| Crystal | Symmetry | Theory | Result | observed |
|---|---|---|---|---|
| cerium vanadate (CeVO4) | I4_1/amd | MS2 | bulk modulus 109 GPa | bulk modulus 118.9 GPa (zircon, high-pressure powder XRD) |
| wolframite-type magnesium tungstate | - | BEEF-vdW | E_f -2.46 eV per atom | formation enthalpy -2.495 eV/atom (298 K) |
| rutile tin dioxide | P4_2/mnm | DFT-PBE | V/N 12.6 A^3/atom | volume 11.92 Å³/atom (diffraction) |
| ottemannite tin sesquisulfide | Pnma | vdW-DF-cx | V/N 22.9 A^3/atom | volume 23.34 Å³/atom (diffraction) |